Compound, Space group, System, expt., Theory, Result
zirconium(IV) carbide (ZrC), #225, lattice parameters set to TaC values, "unstrained ZrC (rock salt, Fm-3m): bulk modulus = 223.1 GPa (single crystal, from stiffness constants)", r2SCAN+rVV10, bulk elastic modulus 419 GPa
OsCrO4, #12, -, -, r²SCAN, maximum local spin moment 2.670 μB
InGa2AlO6, #146, "uniaxial [0001] strain of +2%, laterally clamped", -, HSE06@PBE, calculated VBM–CBM gap 3.86 eV
Co3Ni4Fe, P2/m, -, -, EAM (force field), atomic volume 11.1 A^3/atom
TiMoAl2, #123, -, -, BLYP, N(E) within ~0.2 eV of E_F 0.796 states/eV per atom
YNiC2, #38, -, "a = 3.573, b = 4.508, c = 6.035 Å (orthorhombic CeNiC2-type, Amm2 setting, powder XRD, on the paper's own axes)", GGA-PBE, ρ 5.819 g/cm³; mean NN distance 1.830 angstrom; a-axis lattice constant 3.607 angstrom; cell length b 4.520 angstrom; lattice parameter c 6.009 angstrom; avg. NN distance at the Ni site (4 neighbors) 1.967 angstrom
BaMoSb2, I4/mmm, -, -, MACE-MPA-0 (machine-learned potential), E_form -0.28 eV per atom
Ge5Sn3, #156, "(11-20) biaxial strain, ε_∥ = -3%, ε_⊥ = 0", -, PBE+D3, N(E) within ~0.2 eV of E_F 0.068 states/eV per atom; ΔE vs. the undeformed cell 20.44 meV/atom; mean in-plane stress σ_∥ (positive = tensile) -4.137 GPa
LaBiFe2O6, #146, "(0001) biaxial strain, ε = +2%", -, SevenNet-0 (machine-learned potential), atomic volume 13.0 A^3/atom
BaTiO3, Amm2, at 9 GPa, "BaTiO3 (Amm2): a = 3.99, b = 5.669, c = 5.682 Å (diffraction, on the paper's own axes); BaTiO3 (P4mm) at ambient pressure: density = 6.017 g/cm³", GGA-PBE, a-axis lattice constant 3.956 angstrom; cell length b 5.631 angstrom; lattice parameter c 5.642 angstrom; ρ 6.162 g/cm³; mean NN distance 2.083 angstrom; minimum distance from O to its nearest neighbors 1.891 angstrom
CaMn2Pb2, #139, (001)-layered antiferromagnetic order, -, GGA-PBE, a-axis lattice constant 4.517 angstrom; lattice parameter c 12.41 angstrom; ρ 7.402 g/cm³; mean NN distance 2.910 angstrom
Nb4ZrN5, #166, -, -, GGA-PBE, N(E) within ~0.2 eV of E_F 0.464 states/eV per atom